Computed values

r2SCAN+D3(BJ) gives Sn2ZrSe6 (R-3) a mean atomic volume of 26.5 Å^3/atom.
DD-r2SCANH predicts that Ag3Fr2Cl5 (C2/m) (on the lattice of Fr2Na3Cl5) has a calculated minimum direct energy gap of 5.213 eV.
DFT-HSE06 predicts that La2CSe (P63/mmc) has a wavenumber of the lowest-lying optical phonon at the Brillouin zone centre (negative if imaginary) of -142.7 1/cm.
DFT-r2SCAN gives PdZrHg (P4/nmm) (remark: without LO-TO splitting) a highest phonon wavenumber at q = 0 (without LO–TO splitting) of 221 1/cm.
r2SCAN+D3(BJ) predicts that MgRaPH (P3m1) (+1% biaxial strain in the (0001) plane, other dimensions held) has a wavenumber of the lowest-lying optical phonon at the Brillouin zone centre (negative if imaginary) of 122.7 1/cm, an average high-frequency dielectric constant of 6.710, a directionally averaged long-wavelength refractive index of 2.590 and a ne − no of -0.080.
DFT-r2SCAN gives Ga2Al4N3As3 (Cm) (-0.8% uniaxial strain along [100]) a mean density of states in a window of roughly ±0.4 eV centred on EF of 0.050 states/eV per atom.
rigid-ion Morse (force field) gives Ba2SiGeO6 (P21) an incompressibility of 37 GPa.
PBEsol+D3(BJ) gives SnGaZn4Sr2Ge2 (Amm2) a mean density of states in a window of roughly ±0.2 eV centred on EF of 0.213 states/eV per atom.
DFT-PBEsol gives PbSr2O4 (P21/m) a mean atomic volume of 18.5 Å^3/atom. When PbSr2O4 (Pbam) is measured, the volume is 15.47 Å³/atom (diffraction).
DFT-HSE06 predicts that Ag3Na3SbAs (R3m) has a mass density of 4.857 g/cm3, an average nearest-neighbor distance of 2.841 Å, a lattice parameter along the a axis of 5.733 Å, a unit-cell parameter c of 21.24 Å, a mean nearest-neighbour (NN) distance of antimony for a coordination number of 3 of 2.729 Å and a mean nearest-neighbour (NN) distance of arsenic for a coordination number of 3 of 2.565 Å.
DFT-HSE06 gives YBiO4 (C2/c) (on the lattice of LaBiO4) a calculated minimum direct energy gap of 2.061 eV.
SevenNet-l3i5 (machine-learned potential) predicts that LuAl (Pm-3m) has an E_form of -0.40 eV/atom.